First-principles data

Crystal & Space group & System & Theory & Volume [Å³/atom] & experimental value \\
\hline
Sc$_3$Ti$_2$N$_5$ & I4/mmm & - & r2SCAN & 10.5 & - \\
Na$_2$CuTaO$_4$ & P2/c & - & r2SCAN & 12.6 & - \\
rhenium pentoxide (Re$_2$O$_5$) & I4/mmm & non-spin-polarized & r2SCAN & 16.9 & - \\
CdSnF$_6$ & R$\bar{3}$ & - & r2SCAN & 15.0 & volume 15.06 Å³/atom (diffraction) \\
Li$_2$HfN$_2$ & P$\bar{3}$m1 & - & r2SCAN & 9.9 & - \\
LaOBr2 & C2/m & - & r2SCAN+rVV10 & 24.2 & - \\
Ca$_3$SiO & C222$_1$ & - & HSE06 & 21.0 & Ca3SiO (Pnma): volume 20.98 Å³/atom (diffraction) \\
LiTlCaO3 & C2/m & - & r2SCAN & 12.7 & - \\
trirubidium arsenide (Rb$_3$As) & P6$_3$/mmc & - & r2SCAN & 43.0 & - \\
rock-salt YTe & Fm-3m & - & r2SCAN+rVV10 & 29.0 & volume 28.30 Å³/atom (diffraction) \\
MgNbPt & F$\bar{4}$3m & - & PBE & 19.8 & - \\
Li$_5$P$_2$ & R$\bar{3}$m & - & r2SCAN & 14.6 & - \\
Cs5ScTe8 & I-4 & - & r2SCAN+rVV10 & 47.8 & - \\
NaNb$_2$O$_4$Br$_3$ & Cmm2 & - & rev-vdW-DF2 & 21.7 & - \\
caesium germanium bromide (CsGeBr$_3$) & Cmcm & - & r2SCAN+rVV10 & 34.0 & - \\
CuAlSn$_2$P$_4$ & I$\bar{4}$2m & - & HSE06 & 22.1 & - \\